DFT results

GaAlO3 (space group R3c), -0.8% biaxial strain in the (0001) plane; PBE; mean atomic volume: 9.3 Å³ per atom
GaAlB<sub>2</sub>N<sub>4</sub> (space group P3m1); PBEsol; mean atomic volume: 8.4 Å³ per atom
scandium orthoaluminate (space group R32), +1% uniaxial strain parallel to [0001]; rigid-ion Morse (force field); mean atomic volume: 10.1 Å³ per atom; vs experiment: unstrained ScAlO3 (Pnma): volume = 9.30 Å³/atom (293 K, diffraction)
NaMgBO<sub>3</sub> (space group C2/c), -0.5% uniaxial strain parallel to [100]; CHGNet 0.3.0 (machine-learned potential); mean atomic volume: 10.3 Å³ per atom; vs experiment: unstrained NaMgBO3 (C2/c): volume = 10.02 Å³/atom (295 K, diffraction)
InGa<sub>3</sub>Se<sub>3</sub>S (space group P3m1); PBE+D3(BJ); mean atomic volume: 24.6 Å³ per atom
NbTiO<sub>4</sub> (space group Cmmm); PET-OMat-S (machine-learned potential); mean atomic volume: 11.5 Å³ per atom
β-trilithium phosphate (space group Pmn2<sub>1</sub>), under biaxial strain of -1.5% in the (100) plane; PET-MAD-S 1.6 (machine-learned potential); mean atomic volume: 9.4 Å³ per atom; vs experiment: unstrained Li3PO4 (Pmn21): volume = 9.72 Å³/atom (diffraction)
ordered Ge<sub>0.375</sub>Si<sub>0.625</sub> (space group Amm2), under biaxial strain of +4.5% in the (001) plane; Tersoff (force field); mean atomic volume: 22.0 Å³ per atom
ordered Zr<sub>0.5</sub>Ti<sub>0.5</sub>Cl<sub>4</sub> (space group P2), under biaxial strain of +0.5% in the (001) plane; r2SCAN+D3(BJ); mean atomic volume: 26.1 Å³ per atom
ordered PtSb<sub>0.5</sub>As<sub>0.5</sub> (space group P-6m2), under biaxial strain of -2% in the (0001) plane; PBEsol; mean atomic volume: 18.8 Å³ per atom
Sc2CdS4 (space group Fd-3m); LDA; mean atomic volume: 21.2 Å³ per atom
ScInGa<sub>2</sub>O<sub>6</sub> (space group P-3m1), under biaxial strain of -1% in the (0001) plane; PBEsol; mean atomic volume: 11.2 Å³ per atom
FeB-type lanthanum monosilicide, P = 3 GPa; PBEsol; mean atomic volume: 23.8 Å³ per atom; vs experiment: LaSi (Pnma) at ambient pressure: volume = 25.16 Å³/atom (diffraction)
InGaO<sub>3</sub> (space group R32), under biaxial strain of -0.5% in the (0001) plane; PBEsol; mean atomic volume: 11.2 Å³ per atom; vs experiment: unstrained InGaO3 (P63/mmc): volume = 11.42 Å³/atom (diffraction)
ordered Zr<sub>0.5</sub>Ti<sub>0.5</sub>O<sub>2</sub> (space group P2<sub>1</sub>), +1.5% uniaxial strain parallel to [010]; PET-OMat-S (machine-learned potential); mean atomic volume: 11.0 Å³ per atom
ordered PbS<sub>0.5</sub>Se<sub>0.5</sub> (space group C2/m); PET-OMat-S (machine-learned potential); mean atomic volume: 28.5 Å³ per atom
ordered Ge<sub>0.5</sub>Si<sub>0.5</sub>O<sub>2</sub> (space group P-42<sub>1</sub>m), under biaxial strain of -1% in the (001) plane; CHGNet 0.3.0 (machine-learned potential); mean atomic volume: 8.7 Å³ per atom
Ba2LaTaO6 (space group R-3); r2SCAN+rVV10; mean atomic volume: 16.0 Å³ per atom
β-zirconium (space group Im-3m); MEAM (force field); mean atomic volume: 22.9 Å³ per atom; vs experiment: volume = 23.72 Å³/atom (diffraction)
FeNiSi<sub>2</sub>O<sub>6</sub> (space group R-3); PBE; mean atomic volume: 10.9 Å³ per atom
aluminium tantalate (space group P-4m2); PBE; mean atomic volume: 10.1 Å³ per atom; vs experiment: AlTaO4 (C2/m): volume = 11.73 Å³/atom (diffraction)
RbMgHBr<sub>2</sub> (space group Pmmm); PBEsol; mean atomic volume: 23.9 Å³ per atom
Sr<sub>2</sub>BiTaO<sub>6</sub> (space group Amm2), under biaxial strain of +2% in the (010) plane; SevenNet-0 (machine-learned potential); mean atomic volume: 17.9 Å³ per atom
W<sub>3</sub>TaS<sub>4</sub>Se<sub>4</sub> (space group P3m1); GFN1-xTB (tight binding); mean atomic volume: 17.7 Å³ per atom